clinokurchatovite (CaMgB2O5): theory against experiment

Volume: calculated: r²SCAN 10.16 Å³/atom; HSE06 10.24 Å³/atom | measured: 10.21 Å³/atom (diffraction); 10.32 Å³/atom (diffraction)